Computed values

HSE predicts that W (space group Pm-3n) (-1.5% biaxial strain in the (001) plane) has a cell volume per atom of 15.7 Å3/atom. Experiment gives unstrained W (Pm-3n) a volume of 16.42 Å³/atom (diffraction). HSE predicts that NaCuS (space group P-6m2) has a calculated minimum direct band gap of 1.482 eV. GGA-PBEsol gives Sc<sub>4</sub>InAlN<sub>6</sub> (space group No. 12) (remark: without LO-TO splitting) a top zone-centre optical mode of 640 1/cm. HSE gives Heusler LuCu<sub>2</sub>In a calculated band-gap energy of 0.00 eV. r²SCAN gives Ga<sub>3</sub>P<sub>2</sub>Sb (space group No. 119) (at a pressure of 1.5 GPa) (remark: without LO-TO splitting) a top zone-centre optical mode of 360 1/cm. When Ga3P2Sb (alloy, F-43m) is measured, the highest zone-centre phonon is 335 cm⁻¹ (film, Raman scattering). GFN1-xTB (tight binding) gives GeSi<sub>6</sub>C (space group No. 156) (+1% isotropic strain within the (0001) plane) (remark: without LO-TO splitting) a top zone-centre optical mode of 508 1/cm. r²SCAN gives V<sub>5</sub>Pd (space group No. 65) (at a pressure of 3 GPa) a lattice constant a of 4.355 Å, a b-axis length of 12.22 Å, a length of lattice vector c of 2.985 Å, a mass density of 7.550 g/cm^3, an average nearest-neighbor distance of 2.487 Å and a minimum distance from Pd to its nearest neighbors of 2.625 Å. HSE gives Ge<sub>3</sub>Sb<sub>2</sub>S<sub>6</sub> (space group No. 160) a calculated band-gap energy of 0.00 eV. r²SCAN gives BaP (space group No. 187) a heat of formation of -1.15 eV/atom. HSEsol gives Sr<sub>2</sub>AuZn (space group No. 160) a lowest Γ-point phonon frequency excluding acoustic modes (imaginary reported as negative) of 70.14 1/cm. GGA-PBEsol gives Cd<sub>2</sub>HgBe<sub>2</sub>Te<sub>5</sub> (space group No. 160) a hole eff. mass (directional harmonic avg.) of 0.218 mₑ, a polycrystalline shear modulus in the Voigt-Reuss-Hill approximation of 18.63 GPa, a Young's modulus (Voigt–Reuss–Hill average) of 49.18 GPa, an elastic stiffness coefficient c<sub>11</sub> of 65.68 GPa and an elastic stiffness coefficient c<sub>12</sub> of 31.55 GPa. GGA-PBEsol predicts that LiCaN (space group No. 131) has an electron effective mass of 0.28 mₑ. GGA-PBEsol gives Sc<sub>2</sub>Tl<sub>2</sub>SSe<sub>3</sub> (space group No. 156) (remark: doubtful) an average ε<sub>∞</sub> of 10.39 and a directionally averaged long-wavelength refractive index of 3.224. HSEsol gives BaLaAuTe<sub>3</sub> (space group No. 63) a calculated minimum direct band gap of 1.632 eV. r²SCAN gives La2Co2I (space group P-6m2) a density of states N(E) averaged over approximately E<sub>F</sub> ± 0.2 eV of 0.762 states/eV per atom, a ħω_p (directional average) of 2.052 eV, a Drude plasma frequency for light polarized in the basal plane of 2.500 eV, a Drude ħω_p (c-axis component) of 0.366 eV, an orientationally averaged ρλ figure of merit of 30.56 10⁻¹⁶ Ω m² and a ρλ perpendicular to the c-axis of 20.59 10⁻¹⁶ Ω m². HSE predicts that Cd<sub>2</sub>TlPN<sub>4</sub> (space group No. 31) has an electron effective mass of 0.21 mₑ. BEEF-vdW predicts that TaPtGe (space group No. 11) has a heat of formation of -0.32 eV/atom. PET-OMat-S (machine-learned potential) predicts that IrPtSn<sub>4</sub> (space group No. 123) (+1.6% isotropic strain within the (001) plane) has a cell volume per atom of 23.1 Å3/atom. WC predicts that LaAu<sub>2</sub>ZnAl<sub>2</sub> (space group No. 164) has a cell volume per atom of 19.8 Å3/atom. r²SCAN+D3(BJ) predicts that BiIn3Se6 (space group Pm) has a heat of formation of -0.61 eV/atom. GGA-PBEsol predicts that Cd<sub>3</sub>Sc<sub>3</sub>Bi<sub>3</sub>SeS<sub>2</sub> (space group No. 8) has a heat of formation of -0.44 eV/atom. PET-OMat-S (machine-learned potential) gives omega-Ta (space group P6/mmm) a cell volume per atom of 18.7 Å3/atom. As measured, Ta (P-421m) has a volume of 18.41 Å³/atom (diffraction). HSE predicts that BaTeF<sub>6</sub> (space group No. 225) has a cell volume per atom of 25.3 Å3/atom. Measurements on BaTeF6 (Fdd2) find a volume of 16.11 Å³/atom (diffraction). PET-OMat-S (machine-learned potential) predicts that Al<sub>3</sub>P<sub>2</sub>As (space group No. 119) (+0.5% isotropic strain within the (001) plane) has a lowest Γ-point phonon frequency excluding acoustic modes (imaginary reported as negative) of 103.9 1/cm, a mean κ<sub>lat</sub> (T = 300 K) of 44.59 W/mK, an in-plane (⊥ c) lattice thermal conductivity at 300 K of 50.92 W/mK and an average κ<sub>L</sub> at 300 K (isotopically pure) of 44.59 W/mK.